We ran r2SCAN+rVV10 on BiScSe3 (#11) and found that its elastic stiffness constant C11 is 71.3 GPa, its elastic stiffness constant C12 is 25.4 GPa, its elastic stiffness constant C13 is 25.2 GPa, its elastic stiffness constant C22 is 87.9 GPa, its elastic stiffness constant C23 is 21.9 GPa and its elastic stiffness constant C33 is 66.3 GPa.

We ran r2SCAN meta-GGA on ordered Zr0.5Ti0.5O2 (#1) and found that its first-order pressure coefficient of the electronic gap is 4.8 meV/GPa, its calculated band gap volume deformation potential is -0.88 eV, its calculated logarithmic volume derivative of the minimum direct bandgap is -0.79 eV and its K is 185 GPa. Experimentally, Zr0.5Ti0.5O2 (columbite-type (alpha-PbO2), disordered cations, Pbcn) has a bulk modulus of 144 GPa (ceramic, 300 K, high-pressure x-ray diffraction).

We ran r2SCAN meta-GGA on Nb5S4 (#87) and found that its σ_abs/V for a small spherical nanoparticle in water at λ = 400–700 nm is 14 μm²/μm³ and its σ_abs/V for a small spherical nanoparticle in water at λ = 700–1350 nm is 5.3 μm²/μm³.

When SrCo4O8 (#12) is calculated with r2SCAN+U, the largest local spin moment inside an integration sphere is 1.03 μ_B, the mean spin-splitting energy over the uppermost 1 eV of the occupied bands is 0.024 eV, the mean spin-splitting energy over the first 1 eV of the unoccupied bands is 0.030 eV and the E(best non-AM order) − E(best AM order) is 0.0 meV per magnetic atom.

When EuCu9Sn4 (I4/mcm) is calculated with r2SCAN meta-GGA, the Eu local moment is 6.88 μ_B.

We ran r2SCAN+rVV10 on CdBrF (#11) and found that its V/N is 22 Å³/atom.

When LaMnInTe3 (#63) is calculated with r2SCAN+rVV10, the electron effective mass for density of states calculations is 4.2 m_e, the NC (300 K) is 2.1e+20 per cm³, the energy distance to the next-lowest conduction band with the same spin orientation is 0.00 eV, the hole effective mass is 0.61 m_e, the hole density-of-states effective mass is 1.1 m_e and the effective density of states in the valence band at room temperature is 2.7e+19 per cm³.

We ran r2SCAN+rVV10 on TaPtS5 (#63) and found that its ⟨q_Bader⟩(Pt) is 0.49 e, its ⟨q_Bader⟩(Ta) is 2.13 e and its ⟨q_Bader⟩(S) is -0.52 e.

We ran r2SCAN+U on VP2O7 (#43) and found that its mean local plus induced spin moment per V atom is 1 μ_B.

When La2ScZrSb4 (#10) is calculated with r2SCAN+rVV10, the interband imaginary permittivity ε″ at 0.5 eV is 4.4, the interband imaginary permittivity ε″ at 0.75 eV is 6.8, the interband imaginary permittivity ε″ at 1 eV is 8.6, the interband imaginary permittivity ε″ at 1.25 eV is 9.9, the interband imaginary permittivity ε″ at 1.5 eV is 13 and the interband imaginary permittivity ε″ at 2 eV is 15.

When FeCoPt2 (#123) is calculated with r2SCAN meta-GGA, the modulus of rigidity (G) is 95.8 GPa, the tensile modulus is 251 GPa, the Poisson coefficient is 0.31, the calculated density is 15.4 g cm⁻³, the K is 223 GPa and the elastic anisotropy (universal index) is 1.3.

When C10H5ClO3 (P-1) is calculated with r2SCAN+rVV10, the electron m* at 3° relative to [101] is 2.2 m_e, the me* at 8° from the (010) plane normal is 16 m_e and the electron m* at 16° relative to [10−1] is 46 m_e.

We ran r2SCAN meta-GGA on Mg7In2Ga (#156) and found that its elastic stiffness constant C11 is 68.0 GPa, its elastic stiffness constant C12 is 40.3 GPa, its elastic stiffness constant C13 is 19.8 GPa, its elastic stiffness constant C33 is 90.8 GPa, its elastic stiffness constant C44 is 22.0 GPa and its elastic stiffness constant C14 is 9.7 GPa.

We ran r2SCAN+U+rVV10 on TlMnBr2Cl (#123) and found that its thallium 6s occupation number per atom is 2.0, its occupied Tl 6s band center relative to the valence band maximum is -3.40 eV, its thallium 6p occupation number per atom is 0.7, its manganese 3d occupation number per atom is 5.2, its occupied Mn 3d band center relative to the valence band maximum is -2.70 eV and its bromine 4p occupation number per atom is 5.5.

We ran r2SCAN meta-GGA on BaSrSn4 (P2/m) and found that its elastic stiffness constant C44 is 25.1 GPa, its elastic stiffness constant C55 is 28.7 GPa, its elastic stiffness constant C66 is 28.7 GPa, its elastic stiffness constant C15 is -0.2 GPa, its elastic stiffness constant C25 is 14.7 GPa and its elastic stiffness constant C35 is -14.5 GPa.

When LiSr2TcO6 (P21/c) is calculated with r2SCAN with spin–orbit coupling, the hole-band spin splitting is 0.00 meV, the α (VB spin splitting) is 0.00 eV Å, the conduction-band spin splitting is 0.00 meV and the conduction band spin splitting parameter αc is 0.00 eV Å.

We ran r2SCAN shifted to the HSE06 gap on Na2ZnGeS4 (#82) and found that its direct optical absorption onset E_onset at 1 μm⁻¹ is 3.74 eV, its calculated absorption edge offset above Eg is 0.09 eV, its direct optical absorption onset E_onset at 10 μm⁻¹ is 4.26 eV, its direct contribution to the absorption coefficient at 589 nm is 0.00 per μm and its maximum theoretical PV efficiency for a 0.5-micrometer-thick absorber (direct absorption only) is 0.5 %.

We ran r2SCAN meta-GGA on Y3Pd2In (#123) and found that its E_f is -0.8 eV atom⁻¹.

We ran r2SCAN+U+rVV10 on Rb2CuVCl6 (P-3m1) and found that its zz component of the Cl electric-field-gradient tensor in its principal axis system is -7.36 ×10²¹ V/m², its Cl quadrupolar asymmetry parameter ηQ is 0.94, its unsigned quadrupole coupling constant (QCC) of Cl is 14.5 MHz and its highest NQR transition frequency for Cl is 8.27 MHz.

We ran r2SCAN+rVV10 shifted to the HSE06 gap on SrYAuTeSe2 (Cmcm) and found that its na(589 nm) is 3.16, its refractive index n along [010] at λ = 589 nm is 3.07 and its n (E ∥ c, λ = 589 nm) is 3.22.

When VCrPd (P4/nmm) is calculated with r2SCAN meta-GGA, the unsigned quadrupole coupling constant (QCC) of Cr is 0.324 MHz, the highest NQR transition frequency for Cr is 0.162 MHz, the zz component of the Pd electric-field-gradient tensor in its principal axis system is -8.28 ×10²¹ V/m², the Pd quadrupolar asymmetry parameter ηQ is 0.00, the unsigned quadrupole coupling constant (QCC) of Pd is 132 MHz and the highest NQR transition frequency for Pd is 39.6 MHz.

We ran r2SCAN meta-GGA on Ta4Ga2C (#55) and found that its DOS(EF) is 0.37 per eV per atom.

We ran r2SCAN meta-GGA on VCrMnGe (F-43m) (remark: metallic, and in good metals electrons carry most of the heat) and found that its B/G ratio is 2.01, its longitudinal elastic wave velocity (vl) is 6.39 km s⁻¹, its sound velocity vT (shear mode) is 3.50 km s⁻¹, its average sound speed v_avg is 3.90 km s⁻¹, its T_Debye is 502 K and its minimum lattice thermal conductivity κ_min is 1.4 W m⁻¹ K⁻¹.

When platinum (#194) is calculated with r2SCAN meta-GGA, the unscreened Drude plasma energy is 7.08 eV, the lowest bare plasma energy over all polarisations is 5.00 eV, the LSPR quality factor −ε′/ε″ (λ = 633 nm) is 1.2, the percentage of solar radiation absorbed by an opaque slab is 19 %, the daylight transmittance of a 10 nm film is 19 % and the spectral width of the indefinite-permittivity range is 0.00 eV. As measured, Pt (Fm-3m) has a plasma energy of 5.1 eV.

When palladium sulfite (#12) is calculated with r2SCAN+rVV10, the zz component of the S electric-field-gradient tensor in its principal axis system is -20.8 ×10²¹ V/m², the S quadrupolar asymmetry parameter ηQ is 0.22, the unsigned quadrupole coupling constant (QCC) of S is 34.9 MHz and the highest NQR transition frequency for S is 17.6 MHz.

We ran r2SCAN meta-GGA on Zr11Os4 (Fm-3m) and found that its E_f is -0.3 eV atom⁻¹.

When Hg3SiTe2F6 (#12) is calculated with r2SCAN+rVV10, the CBM effective mass is 0.41 m_e.

We ran r2SCAN meta-GGA on La3Cu4Ge2 (#12) and found that its CIELAB lightness is 73, its a* coordinate in CIELAB color space is 4, its yellowness (b*) is 5 and its C* (CIELAB color) is 6.

We ran r2SCAN meta-GGA on Sr2NdBiO6 (#14) and found that its unsigned quadrupole coupling constant (QCC) of Bi is 43.5 MHz and its highest NQR transition frequency for Bi is 6.88 MHz.

When SrCu2Au10 (Fmmm) is calculated with r2SCAN meta-GGA, the CIELAB lightness is 82, the a* coordinate in CIELAB color space is 3, the yellowness (b*) is 10 and the C* (CIELAB color) is 11.

We ran r2SCAN meta-GGA on La2PtSn3 (#8) and found that its CIELAB lightness is 78, its a* coordinate in CIELAB color space is 1, its yellowness (b*) is 3 and its C* (CIELAB color) is 3.

When Ta6RhSb (#200) is calculated with r2SCAN meta-GGA, the intraband plasma frequency is 2.54 eV, the rms band velocity at the Fermi level is 2.00 ×10⁵ m/s and the ρλ is 18.3 ×10⁻¹⁶ Ω m².